{"compound": "RbIr4GaAl2Ge", "space_group": "I4mm, No. 107", "method": "HSE06", "computed band gap [eV]": 0.0}
{"compound": "VMnSi4", "space_group": "P6422", "method": "r2SCAN", "shear modulus [GPa]": 165, "Young's modulus [GPa]": 391}
{"compound": "Ga3Zr8Si5Te8", "space_group": "P-4m2, No. 115", "method": "PBEsol", "volume [Å³/atom]": 21}
{"compound": "Ac2MgHfS6(010) slab", "space_group": "P21/c, No. 14", "system": "slab: large", "method": "the study of adsorption in HSE06+D4 (starting from r²SCAN+rVV10's structures)", "adsorption energy of CO by HSE06+D4 [eV]": -0.73}
{"compound": "Ca6GeO8", "space_group": "Fm-3m, No. 225", "method": "r2SCAN", "volume [Å³/atom]": 14}
{"compound": "delafossite CuInO2", "method": "RPA on RPBE's orbitals, for r²SCAN+rVV10's lowest face", "surface energy by the RPA [J/m²]": 0.88}
{"compound": "ZnGeN2", "space_group": "C222, No. 21", "experiment": "ZnGeN2 (Pna21): volume = 11.40 Å³/atom (diffraction)", "method": "HSE06", "volume [Å³/atom]": 11}
{"compound": "Zn5In2Sn5N12", "space_group": "Pc, No. 7", "method": "HSE06", "computed band gap [eV]": 1.2}
{"compound": "Sr4Bi3", "space_group": "I-43d, No. 220", "method": "r²SCAN+rVV10", "density [g/cm³]": 6.29, "energy above competing phases [meV/atom]": 22, "cohesive energy [eV/atom]": 3.30, "states at Fermi level [per eV per atom]": 0.81}
{"compound": "Cu3VO4", "space_group": "I-42m, No. 121", "system": "compare: mixture", "method": "RPBE", "volume in RPBE [Å³ per atom]": 12.39, "formation energy in RPBE [eV per atom]": -1.074}
{"compound": "BiS2", "space_group": "C2/m, No. 12", "system": "scheme: MBD-FI, parts: layers", "method": "HSE06+TS (on r²SCAN+rVV10's structures)", "exfoliation energy in HSE06+TS [meV/Å²]": 33.8}
{"compound": "CdBe3S4", "space_group": "P21, No. 4", "system": "phosphorus on the sulfur site (P_S)", "method": "the study of a defect (r²SCAN+rVV10, along one configuration coordinate)", "room-temperature width of the acceptor's emission band [eV]": 0.37, "defect's Huang-Rhys factor": 8.2}